DFT results

crystal & symmetry & case & observed & method & remark & result \\
\hline
CdSr2RhO5 & Immm, No. 71 & - & - & MS-B86bl & - & calculated E_gap 0.00 eV \\
ScAgSe2 & P-3m1, No. 164 & ε_biax = +2.25% in the (10-10) plane & - & AM05 & - & hole conductivity effective mass (directional harmonic mean) 0.257 m₀; strain energy 7.012 meV per atom; average in-plane stress (σ_xx + σ_yy)/2 (tensile > 0) 2.288 GPa \\
C4H4Br2 & P-1, No. 2 & keeping the C4H4I2 lattice & - & MS-PBEl & doubtful & hole conductivity effective mass (directional harmonic mean) 4.562 m₀ \\
TaWMo2S8 & Cm, No. 8 & ε_biax = -3.6% in the (100) plane & - & r2SCAN+D3(BJ) & - & volume 17.1 Å³ per atom \\
V2Ni3Pd3 & Fmmm & - & - & r2SCAN+rVV10 & - & volume 12.8 Å³ per atom \\
InAl3O6 & C2/m & - & - & SevenNet-0 (machine-learned potential) & - & volume 11.1 Å³ per atom \\
Ag4HF3 & Pm-3m, No. 221 & - & - & WC & - & effective mass of electrons 0.41 m₀ \\
C26H10N4O4 & P-1, No. 2 & - & - & rVV10 & doubtful & effective mass of electrons 1.14 m₀ \\
MgCdZnSe3 & P6_3mc, No. 186 & - & - & HSE06 hybrid DFT & - & calculated E_gap 2.10 eV \\
Sc2FeAl4Ga2 & I4/mmm, No. 139 & keeping the Sc2FeAl4Si2 lattice & - & MS-PBEl & - & electronic DOS in a window of about ±0.2 eV centered on the Fermi energy 0.492 states/eV per atom \\
NiAuSn8 & C222 & -2% biaxial strain in the (001) plane & - & PET-OMat-S (machine-learned potential) & - & strain energy 5.906 meV per atom; average in-plane stress (σ_xx + σ_yy)/2 (tensile > 0) -1.961 GPa \\
Fe3Co2Pt6Ni & Amm2 & - & - & DFT (PBEsol) & - & electronic DOS in a window of about ±0.4 eV centered on the Fermi energy 1.017 states/eV per atom; spin polarization near the Fermi level -41.18 %; highest spin magnetic moment among all atomic sites 2.950 μ_B \\
C3H2F6O4S2 & P2_1, No. 4 & under 4 GPa & - & PBEsol+D3(BJ) & doubtful & hole conductivity effective mass (directional harmonic mean) 6.668 m₀ \\
CdLaAu2Zn2 & P-3m1, No. 164 & - & - & SevenNet-0 (machine-learned potential) & - & volume 21.1 Å³ per atom \\
NaBaP & F-43m, No. 216 & - & - & r2SCAN meta-GGA & - & median of the optical transition energies 3.994 eV \\
La2TiZnAs2O2 & P-4m2, No. 115 & +1.5% strain applied along the [100] axis & - & AM05 & - & electronic DOS in a window of about ±0.2 eV centered on the Fermi energy 0.557 states/eV per atom \\
Ni3P2 & P-4m2, No. 115 & +2% strain applied along the [100] axis & - & DFT (PBEsol) & - & calculated E_gap 0.00 eV \\
IrCr2SbO8 & Cmmm, No. 65 & - & - & DFT (PBEsol) & - & electronic DOS in a window of about ±0.4 eV centered on the Fermi energy 0.272 states/eV per atom; spin polarization near the Fermi level 78.61 %; highest spin magnetic moment among all atomic sites 2.308 μ_B \\
hcp ruthenium & P6_3/mmc, No. 194 & +0.75% strain applied along the [11-20] axis & unstrained Ru (P63/mmc): volume = 13.57 Å³/atom (diffraction) & DFT (PBEsol) & - & volume 13.4 Å³ per atom \\
Al4SSe5 & C2/m, No. 12 & - & - & EV93 & - & hole conductivity effective mass (directional harmonic mean) 0.862 m₀ \\
GaSF & Amm2, No. 38 & - & - & HSE06+BSE & - & binding energy E_b of the lowest-energy direct exciton 0.692 eV; lowest bright exciton energy 3.322 eV; real part of the complex refractive index at 589 nm with excitonic effects 2.185 \\
Bi2O2ClBr & - & freestanding sheet, +1% in-plane biaxial strain & - & SevenNet-l3i5+D3(BJ) (machine-learned potential) & - & lowest ω_opt(Γ) (< 0 if imaginary) 58.33 cm-1 \\
SiGeS4 & I-4 & -2% biaxial strain in the (100) plane & - & SCAN & - & hole conductivity effective mass (directional harmonic mean) 1.142 m₀ \\
Sc8Te3Se9 & C2, No. 5 & - & - & LC-ωPBE & - & calculated E_gap 5.66 eV \\
γ′-Ni3Al & Pm-3m & -2% biaxial strain in the (001) plane & unstrained Ni3Al (Pm-3m): net moment = 0.0563 μB/atom (at a low temperature) & AM05 & - & net magnetic moment μ 0.15 μB/atom \\
B7As3Sb4 & R3, No. 146 & (0001)-plane biaxial strain: -3.6%, cell clamped out of plane & - & HSEsol & - & calculated E_gap 1.18 eV \\
Ag2NiAu & P4/mmm, No. 123 & under 1.5 GPa & - & r2SCAN meta-GGA & - & Fermi velocity averaged over the Fermi surface 4.960 10⁵ m/s \\
Pd5Sn & C2/m, No. 12 & - & - & DFT-LDA & - & electronic DOS in a window of about ±0.2 eV centered on the Fermi energy 0.609 states/eV per atom \\
C6H4BrNO2 & P1, No. 1 & under 2 GPa & - & mBEEF & - & calculated E_gap 3.24 eV \\
AuCu8 & I4/mmm, No. 139 & - & - & GFN1-xTB (tight binding) & - & stiffness matrix element C44 23.44 GPa; polycrystalline Poisson's ratio ν (Hill average) 0.384; longitudinal acoustic velocity (polycrystalline average) 3.446 km/s; transverse elastic wave velocity in the polycrystal 1.496 km/s; Debye temperature (elastic) 206.4 K \\
Ti3Co4Al & P4/mmm, No. 123 & - & - & r2SCAN meta-GGA & - & electronic DOS in a window of about ±0.2 eV centered on the Fermi energy 0.383 states/eV per atom; spin polarization near the Fermi level 85.99 %; highest spin magnetic moment among all atomic sites 1.185 μ_B \\
Ag2SiTe3 & Cc, No. 9 & - & - & r2SCAN meta-GGA & - & enthalpy of formation -0.10 eV atom⁻¹ \\